Calculated properties

r²SCAN gives Pb substituting for Mo in WMoSi4 [Fddd] (1 in 4) an electronic density of states near the Fermi level (within about 0.4 eV) of 0.317 states/eV per atom.

GGA-PBE predicts that Pb replacing In in ordered Al₀.₇₅In₀.₂₅N [Pm3̄m] (substituted fraction x = 1/4) has a computed largest energy gap near the Fermi level of 0.701 eV and a computed gap between the highest occupied and lowest unoccupied levels of 0.000 eV.

HSE gives a sheet of InSbTeSe2 (remark: doubtful: it includes the strain energy of another functional's geometry) a mixing energy relative to isostructural InSbTe₃ and InSbSe₃ sheets of 25.66 meV atom⁻¹.

revPBE predicts that a (0 1 0)-oriented ordered Sn₀.₅Ge₀.₅O₂ surface [P2₁/c] (film thickness 4.6 Å) has an electron affinity of 6.2 eV.

r2SCAN+rVV10 predicts that the (110) surface of CoNiSi2 [Pmm2] (6.5 Å film) has a magnetization M of 0.2 μB per atom.

r²SCAN predicts that a (0001)-oriented Mn₃Ir surface [P6₃/mmc] (film thickness 4.0 Å) (remark: doubtful) has a work function of 5.1 eV.

GGA-PBE gives a (0 0 1)-oriented bcc elemental tantalum surface (film thickness 16.4 Å) an electronic density of states near the Fermi level (within about 0.2 eV) of 1.091 states/eV per atom.

HSE06@PBE gives InGa3Se4 [Cm] a computed band gap of 1.2 eV.

AM05 gives InCu₂Sb [P6̄m2] a B0 of 87 GPa.

r²SCAN predicts that a neutral N vacancy (site 5 of 8) in Ge5SnN8 [Pm] (28-atom cell) (remark: doubtful) has a total magnetic moment per cell of 1 μB.

PBE0@PBE predicts that a neutral O vacancy (3-fold site) in Li2ZrTeO6 [R3] (40-atom cell) has a computed largest energy gap near the Fermi level of 3.724 eV and a computed gap between the highest occupied and lowest unoccupied levels of 3.724 eV. Experiment gives undoped Li2ZrTeO6 (R3) a band gap of 4.06 eV.

r²SCAN gives Sb replacing Pb in SnPb₂Si₃Ge₆ [P31m] (substituted fraction x = 1/6) a length of lattice vector a of 7.200 Å, a cell length c of 6.890 Å, an average distance from the dopant site to its 4 nearest neighbors of 2.633 Å and a relative change in mean atomic volume of 0.060 %.

r²SCAN gives TiSnS₄ [P2/m] an electronic density of states near the Fermi level (within about 0.2 eV) of 0.109 states/eV per atom.

r2SCAN+rVV10 predicts that a neutral missing Hf atom in HfZrSe₂Te₂ [P3m1] (24-atom simulation cell, with respect to the elemental phases) (remark: doubtful: it includes the strain energy of another functional's geometry) has a ΔEf of 5.2 eV.

GGA-PBEsol gives a neutral missing Pd atom in L10 PtPd (-0.5% biaxial strain in the (001) plane, 32-atom supercell) an electronic density of states near the Fermi level (within about 0.4 eV) of 1.457 states/eV per atom.

GGA-PBEsol predicts that a (101̄0)-oriented CoCu surface [P6₃/mmc] (film thickness 6.4 Å) has a nearest-neighbor distance averaged over all atoms of 2.407 Å, a distance between the top and bottom atomic planes of the slab of 5.084 Å and a shortest interatomic distance of 2.320 Å.

r²SCAN gives ordered Sn₀.₂₅Ge₀.₇₅Te [Cm] (remark: doubtful) an electron effective mass of 0.21 m0.

GGA-PBEsol gives ordered Ta₀.₅Nb₀.₅Cr₂ [F4̄3m] an electronic density of states near the Fermi level (within about 0.4 eV) of 1.087 states/eV per atom.

GGA-PBE gives a sheet of Pt₃Se₄S₂ a nearest-neighbor distance averaged over all atoms of 2.461 Å, a thickness between the outermost atoms of 2.668 Å, a length of lattice vector a of 6.382 Å, a length of lattice vector b of 11.06 Å, an average distance from Se to its 3 nearest neighbors of 2.524 Å and an average distance from S to its 3 nearest neighbors of 2.411 Å.

GGA-PBE predicts that a neutral missing H atom in caesium calcium hydride [R3̄m] ((111) biaxial strain ε = -1% (indexed on the ordered crystal's axes), 45 atoms per cell) has a total magnetic moment per cell of 0.999 μB and a highest spin magnetic moment among all atomic sites of 0.051 μB.

GGA-PBEsol predicts that Sr₃ZrTiRuO₉ [P3m1] has a length of lattice vector a of 5.610 Å and a cell length c of 6.890 Å.

GGA-PBE gives ordered Ge₀.₇₅Sn₀.₂₅ [P3m1] an electronic density of states near the Fermi level (within about 0.4 eV) of 0.115 states/eV per atom.

GGA-PBEsol predicts that a neutral Pd-on-Mg antisite in CsCl-type MgPd [Pm-3m] (32-atom cell) has an electronic density of states near the Fermi level (within about 0.4 eV) of 0.368 states/eV per atom.

GGA-PBEsol predicts that a (1 1 0)-oriented ordered Ge₀.₅Si₀.₅O₂ surface [C222₁] (film thickness 15.0 Å) has a specific surface energy of 1.0 J/m².